Simulation summary

Within BEEF-vdW, CN3Nb2Ta2 [Amm2] (remark: doubtful: it includes the strain energy of another functional's geometry) is found to have a heat of formation of -0.90 eV atom⁻¹.

AgAu2 [I4/mmm] was studied in r²SCAN, where its DOS within ~0.2 eV of EF equals 0.260 states/eV per atom, its mean Fermi velocity ⟨vF⟩ equals 12.72 10⁵ m/s, its orientationally averaged unscreened plasma frequency equals 8.283 eV, its ħω_p,ab equals 8.064 eV, its Drude plasma energy ħω_p along the c axis equals 8.705 eV and its direction-averaged ρλ equals 9.764 10⁻¹⁶ Ω m².

AsPSe8Y2 [C2] was studied in rVV10, where its lowest ω_opt(Γ) (< 0 if imaginary) equals 41.02 cm⁻¹.

Fe2P-type GePd2 (-3% biaxial strain in the (0001) plane) was studied in GGA-PBEsol, where its calculated VBM–CBM gap equals 0.00 eV.

Experimentally, C2CuN2S2 (P-1) has an optical gap of 1.3 eV (give or take 0.1, at an unstated temperature, by diffuse reflectance, on a powder). Within PBEsol+DMFT, C2CuN2S2 [P-1] is found to have a calculated VBM–CBM gap of 0.00 eV.

BaCaO5Sr3 [Cm] was studied in HSE, where its θD from elastic constants equals 421.4 K.

Within PET-OMAD-S (machine-learned potential), Ta2W3C2N3 [P3m1] is found to have a mean atomic volume of 10.4 A^3/atom.

Al2AsGa2Sb3 [P3m1] was studied in SevenNet-0 (machine-learned potential), where its K0 equals 48 GPa.